With AM05, we obtain for Ge9Si in I-4 an E_form of 0.0 eV atom⁻¹.
With r²SCAN+D3(BJ), we obtain for C10H8Cl2CuI2N2 in P-1 an E_form of -0.1 eV atom⁻¹.
With PET-OMat-S (machine-learned potential), we obtain for Co5Si6 in Immm a frequency of the lowest Γ-point optical mode (negative values denote imaginary frequencies) of 130.6 1/cm.
Calculations on TiTaV2C4 in C2/m with PET-OMat-S (machine-learned potential) yield a frequency of the lowest Γ-point optical mode (negative values denote imaginary frequencies) of 145.2 1/cm.
Calculations on KNp2S6 in Immm with SevenNet-l3i5 (machine-learned potential) (remark: without LO-TO splitting) yield a top zone-centre optical mode of 377 1/cm.
With DFT (LDA), we obtain for MgCdZn2S4 in R3m ((0001)-plane biaxial strain: -1.5%) an effective mass of electrons of 0.17 m_e.
With DFT-PBEsol, we obtain for K2AgAuS2 in P-6m2 (P-6m2 ordering, 50% unlike pairs) a V/N of 24 Å^3/atom.
With DFT-r2SCAN, we obtain for HgIn4Sb4S in R3m a V/N of 34 Å^3/atom.
With DFT-PBEsol, we obtain for TiTaCoSi2 in I-4m2 a near-Fermi-level density of states (DOS, window half-width ≈ 0.2 eV) of 0.877 states/eV per atom, a spin polarization near the Fermi level of 10.83 % and a largest atomic spin magnetic moment of 1.000 Bohr magnetons.
With DFT-HSE06, we obtain for In5Te6 in C2/m a near-Fermi-level density of states (DOS, window half-width ≈ 0.4 eV) of 0.265 states/eV per atom.
Calculations on Sr2MoO5 in C2 with CHGNet 0.3.0 (machine-learned potential) yield a bulk modulus B0 of 50 GPa.
Calculations on CaAl2Bi2 in P63/mmc with DFT-HSE06 yield a stiffness matrix element C33 of 72.12 GPa, a stiffness matrix element C44 of 25.48 GPa, a Voigt-Reuss-Hill Poisson ratio ν_VRH of 0.242, a longitudinal wave speed cL in a polycrystal of 3.736 km s⁻¹, a transverse wave speed cT in a polycrystalline solid of 2.179 km s⁻¹ and a θD^el of 230.6 K.
Calculations on CH8N4O4Te in P-1 with r²SCAN+rVV10 yield a computed smallest direct gap of 3.351 eV.
Calculations on AgInTe2 in P3m1 with PET-OMAD-S (machine-learned potential) yield a V/N of 33 Å^3/atom. Experiment gives AgInTe2 (I-42d) a volume of 33.02 Å³/atom (diffraction).
With DFT-r2SCAN, we obtain for LaPt4In in Cmmm a spectral reflectance at 589 nm of 60.15 %, a refractive index at 589 nm of 2.765, an absorption index k at 589 nm of 3.685, a refractive index at 193 nm of 1.504 and an absorption index k at 193 nm of 1.531.
Calculations on TiFeNiZn in F-43m (cell parameters taken from TiFeNiAl) with WC yield a computed band gap of 0.0 eV.
With DFT-PBEsol, we obtain for BaCr2O5 in Pmmn a frequency of the lowest Γ-point optical mode (negative values denote imaginary frequencies) of 51.41 1/cm.
With DFT-PBEsol, we obtain for SrSnF6 in R-3m an E_form of -3.0 eV atom⁻¹.
Calculations on Al5PSb4 in I-4 (4.5 GPa) with r²SCANh yield a computed smallest direct gap of 2.192 eV.
Calculations on Al4B2As5Sb in P3m1 with DFT-PBEsol yield a frequency of the lowest Γ-point optical mode (negative values denote imaginary frequencies) of 34.23 1/cm.
With DFT (LDA), we obtain for Ru2FeAl in Fm-3m (spins parallel) a magnetic moment of 0.7 μ_B/atom.
With r²SCAN+rVV10, we obtain for ScGeSbTe4 in R3m a mass density of 5.887 g/cm3, a mean nearest-neighbour (NN) spacing of 2.900 Å, a unit-cell parameter a of 4.179 Å, a unit-cell edge length c of 41.95 Å and a mean distance between the Te site and its first-shell neighbors of 2.982 Å.
Calculations on TlNiAlF6 in P312 with DFT-HSE06 (remark: doubtful: two programs disagree under PBEsol) yield a computed band gap of 5.9 eV.
With DFT-HSE06, we obtain for V4C2InSn in P-6m2 (remark: doubtful: the average over energy may be far from the value at the Fermi level itself, and can even change the other way) a near-Fermi-level density of states (DOS, window half-width ≈ 0.2 eV) of 0.487 states/eV per atom.